rhombohedral indium gallium zinc oxide (InGaZnO4) [R3m], -4.5% uniaxial strain along [11-20], other dimensions held; optPBE-vdW; computed lowest direct bandgap 1.188 eV [experiment: unstrained InGaZnO4 (R-3m): band gap = 3.27 eV (powder, optical gap)]